First-principles data

Compound	Symmetry	System	Method	Remark	Result	observed
Mo2RuCu	P4mm	-	HSE	-	average DOS within approximately ±0.2 eV of the Fermi level 0.668 states/eV per atom; average band velocity magnitude at E_F 3.632 10⁵ m/s	-
YPt4In	F-43m, #216	-	GGA-PBEsol	without LO-TO splitting	highest optical phonon frequency at Γ 247 cm-1	-
KZn2BO3Cl2	R32, #155	-0.75% (0001) biaxial strain	r²SCAN+D4	-	computed energy gap 4.25 eV	unstrained KZn2BO3Cl2 (R32): optical gap = 6.39 eV (UV absorption)
In4BiSb3S12	Pm	-	r²SCAN	-	electron band mass 0.47 m0	-
ordered Ba2SeBr0.5Cl1.5	Cm, #8	lattice parameters set to Sr4Se2BrCl3 values	HISS	-	computed minimum direct band gap 4.188 eV	-
Al3GaP2As2	Pmm2	-	SCAN	-	computed minimum direct band gap 1.755 eV	-
ordered Cs1.5Rb0.5AuBi	Pm, #6	-	r²SCAN	-	hole eff. mass (directional harmonic avg.) 1.312 m0	-
Ba6Bi2SbBr3	C2/m, #12	-	SevenNet-0 (machine-learned potential)	-	aggregate shear-wave velocity V_S 1.737 km/s; θ_D from elastic constants 166.2 K	-